First-principles data

crystal & space group & experiment & functional & volume [Å³ per atom] \\
\hline
CoPSe (cobalt phosphoselenide) & Pmn2$_1$ & - & GGA-PBEsol & 14.4 \\
La2MgZrO6 & Fm-3m & - & r²SCAN & 13.0 \\
Li$_3$AgI$_4$ & P$\bar{4}$3m & - & HSEsol & 32.2 \\
MnCu$_3$Ge & P4/nmm & - & GGA-PBE & 13.5 \\
Sr2ScTaO6 & I4/m & - & r²SCAN & 13.1 \\
LiFeI$_4$ & I$\bar{4}$ & - & r2SCAN+rVV10 & 37.3 \\
K$_2$NaMoF$_6$ & I4/m & K2NaMoF6 (Fm-3m): volume = 15.36 Å³/atom (diffraction) & GGA-PBE & 16.1 \\
Ti5B2C4 & R-3m & - & GGA-PBE & 10.3 \\
ScWO$_4$ & P2$_1$ & - & r2SCAN+U & 11.6 \\
Sc$_2$UO$_6$ & P4$_2$/mnm & - & GGA-PBE & 13.1 \\
CaIn$_2$As$_2$ & R$\bar{3}$m & - & GGA-PBE & 27.6 \\
Pd2CuGe & Fm-3m & - & r²SCAN & 13.9 \\
CuFeF6 & P21/c & - & r2SCAN+U & 11.8 \\
SmPd5As & P4/mmm & - & GGA-PBE & 17.6 \\
LiTlO & P3m1 & - & r²SCAN & 16.2 \\
La3Zn3Ge2SbO14 & P321 & La3Zn3Ge2SbO14 (C2): volume = 13.53 Å³/atom (diffraction) & HSE06 & 13.7 \\